Computed values

Formula & Space group & Functional & Remark & Result & expt. \\
\hline
OsGe2 & C2/m & PET-OMat (a learned potential that was trained on PBE), at its own relaxed structure and not DFT's & - & V/N 16 Å³ per atom & - \\
α-MnMoO$_4$ & C2/m & r2SCAN+U & - & V/N 14 Å³ per atom & volume = 14.23 Å³/atom (diffraction) \\
rock-salt SrSe & Fm-3m & DFT-r2SCAN & - & isotropic shear modulus 29.9 GPa; E$_{iso}$ 73.4 GPa; effective isotropic Poisson ratio 0.226; single-crystal elastic constant C11 103 GPa; single-crystal elastic constant C12 15.4 GPa; single-crystal elastic constant C13 15.4 GPa & - \\
Rb & Im$\bar{3}$m & r2SCAN, at 300 K with vibrations & - & V/N 100 Å³ per atom & volume = 88.23 Å³/atom (77 K, diffraction) \\
AlB2-type B$_2$Zr & P6/mmm & PBE+D3 & - & V/N 10 Å³ per atom & volume = 10.18 Å³/atom (diffraction) \\
D03 Mn$_3$Si & - & r2SCAN+D3 & - & spin moment of manganese 3.02 μ_B & ordered moment = 1.72 μB (D0_3, for Mn, 4.2 K, C site) \\
claudetite (As$_2$O$_3$) & - & revPBE+D3 & - & V/N 15 Å³ per atom & volume = 16.25 Å³/atom (100 K, diffraction) \\
AlCaN$_3$Si & Cc & revPBE+D3 & - & V/N 12 Å³ per atom & - \\
L12 CrPt3 & Pm-3m & BEEF-vdW & - & V/N 15 Å³ per atom & volume = 14.52 Å³/atom (diffraction) \\
cubic Laves phase Fe$_2$Gd & - & DFT-r2SCAN & - & V/N 17 Å³ per atom & - \\
fluorite TbO2 & Fm-3m & MACE-MPA-0 (a learned potential that was trained on PBE), at its own relaxed structure and not DFT's & in space group I4/mmm & V/N 14 Å³ per atom & volume = 11.81 Å³/atom (diffraction) \\
InPS$_4$ & I$\bar{4}$ & PBE0 & - & cell parameter a 5.770 Å; c lattice constant 9.116 Å & a = 5.59 Å (tetragonal) \\